First-principles data

Within mBJ, a neutral missing Y atom (v_Y) in Al2YN3 (space group P-3m1) (24-atom host supercell) is found to have a net spin moment of the cell of 3 μB and a largest spin moment on one atom of 0.338 μB.
Within PBEsol, the Ti2Zr (10-10) surface (space group P6/mmm) (16.1 Å slab) is found to have a work function of 3.6 eV.
Neutral antisite P on the Sb sublattice (P_Sb) in ordered InP0.5Sb0.5 (space group P-4m2) (32-atom host supercell) was studied in PBEsol, where its mean outward shift of the defect site's first shell of neighbours equals -0.195 Å and its largest shift of a host atom equals 0.196 Å.
Within GLLB-SC, the (110) surface of zinc-blende GaAs (space group F-43m) (14.3 Å film) is found to have a theoretical band gap of 1.6 eV. In experiments on bulk GaAs (sphalerite, F-43m), the band gap is 1.43 eV (at Γ).
Neutral antisite Al on the Sb sublattice (Al_Sb) (next to 3 Al and 1 Ga) in Al5GaP4Sb2 (space group P1) (24-atom host supercell) was studied in PBEsol, where its theoretical gap between filled and empty levels equals 0.000 eV.
Within SevenNet-l3i5 (machine-learned potential), zinc metastannate (ZnSnO3) (space group C2/m) is found to have a volume of 14 Å³/atom.
Within r2SCAN, the zincblende zinc sulfide (110) surface (7.7 Å slab) is found to have an electron affinity of 3.5 eV. In the lab, it shows an electron affinity of 3.8 eV ((110) face, photoemission ionisation energy minus band gap).
The (010) surface of monoclinic ZrO2 (space group P21/c) (10.5 Å film) was studied in HSE06@PBE, where its ionization potential equals 4.8 eV.
B20 iron monosilicide was studied in LAK (remark: doubtful: it includes the strain energy of another functional's geometry), where its formation energy equals 0.0 eV/atom. When FeSi (P213) is measured, the formation enthalpy is -78 kJ/mol.
Within LDA, a (110)-oriented slab of ordered Mg0.5Zn0.5O (t_film ≈ 8 Å, surface ∥ parent {100}_cubic) is found to have an electron affinity of 3.5 eV.
The (11-20) surface of CdZn2Se3 (space group P3m1) (6.2 Å film) was studied in PBE, where its surface energy equals 0.3 J/m2.
Within PBEsol, a (100) slab of cobalt monoboride (CoB) (space group Pnma) (10.2 Å slab) is found to have a mean distance to the nearest neighbour of 1.929 Å, a distance between the film's outermost nuclei of 9.090 Å and a shortest distance between two atoms of 1.806 Å.
Within r2SCAN, the CrNbP (001) surface (space group Pnma) (3.7 Å slab) is found to have a density of states within about 0.2 eV of the Fermi level of 0.669 states/eV per atom and a largest spin moment on one atom of 0.488 μB.
The (110) surface of IrSbS (space group Pmn21) (12.1 Å film) was studied in PBE0@PBE, where its theoretical smallest direct gap equals 1.442 eV.
Within PBEsol, a neutral missing Ga atom (v_Ga) in GaInO3 (space group R-3) (40-atom simulation cell, with respect to the elemental phases) is found to have a formation energy of 9.7 eV.
AuLaSb2 (space group P4/nmm) was studied in LDA, where its formation energy equals -0.8 eV/atom.
A neutral missing Li atom (v_Li) in lithium barium hydride (LiBaH3) (space group Pm-3m) (40-atom host supercell) was studied in r2SCAN, where its theoretical widest gap near the Fermi level equals 2.882 eV and its theoretical gap between filled and empty levels equals 0.000 eV.
Within PBE, the (110) surface of LaIr2As2 (space group P4/nmm) (6.5 Å film) is found to have a surface energy of 1.0 J/m2.
the AlInNSb (11-20) surface (space group P3m1) (3.9 Å slab) was studied in PBE, where its theoretical band gap equals 1.6 eV.
Within PBEsol, a neutral In interstitial (In_i) in L12 InMg3 (32-atom host supercell) is found to have a density of states within about 0.4 eV of the Fermi level of 0.382 states/eV per atom.
Within PBE, a 2D slab of 1T-platinum diselenide (space group P-3m1) (number of layers: 2) is found to have an ionization potential of 4.8 eV.
The (010) surface of Ge5SSe2Te2 (space group Cm) (8.0 Å film) was studied in HSEsol, where its theoretical smallest direct gap equals 1.203 eV.
Within PBE0@PBE, the ordered Mg0.5Zn0.5F2 (100) surface (space group Cmmm) (10.1 Å slab) is found to have a theoretical smallest direct gap of 7.391 eV.
Within PBE, Fe substituting for Mo in Ti2MoSi6 (space group C222) (1 in 4) is found to have a lattice constant a of 4.674 Å, a lattice constant b of 8.156 Å, a lattice constant c of 6.500 Å, a mean distance from the doped site to its 10 nearest neighbours of 2.621 Å and a change in volume per atom of -1.104 %.
Within PET-OMAD-S (machine-learned potential), the Al3BAs4 (11-20) surface (space group R3m) (7.7 Å slab) is found to have a surface energy of 0.6 J/m2.
A Ga-on-Ti substitution (Ga_Ti) in vacancy-ordered double perovskite rubidium hexachlorotitanate (substituted fraction x = 1/4) was studied in WC (remark: doubtful: it includes the strain energy of another functional's geometry), where its substitution energy equals 4.5 eV.
Within r²SCAN+D4, the wurtzite magnesium oxide (11-20) surface (9.9 Å slab) is found to have a surface energy of 1.6 J/m2. Experiment gives MgO (phase not stated) a surface energy of 1.2 J/m² (single crystal, effective cleavage initiation energy, approximate mean, precracked and tested at 77 K, double-cantilever beam cleavage).
Within PBE, the SnNiCuAg (110) surface (space group F-43m) (6.7 Å slab) is found to have a mean distance to the nearest neighbour of 2.650 Å, a distance between the film's outermost nuclei of 4.766 Å and a shortest distance between two atoms of 2.573 Å.
A P-on-C substitution (P_C) (next to 3 Ti and 3 Zr) in Ti2ZrC3 (space group P-3m1) (substituted fraction x = 1/12) was studied in PBE, where its substitution energy equals 0.6 eV.
InScGaN3 (space group Cm) was studied in rSCAN (remark: doubtful: it includes the strain energy of another functional's geometry), where its energy of mixing from InGa2N3 and InSc2N3 in the Cm structure equals 58.02 meV/atom.
WMoTe2Se2 (space group Pm) was studied in r²SCAN+D3(BJ), where its formation energy equals -0.4 eV/atom.
L10 MnGa (space group P4/mmm) was studied in LDA, where its magnetic moment equals 1.3 μB/atom.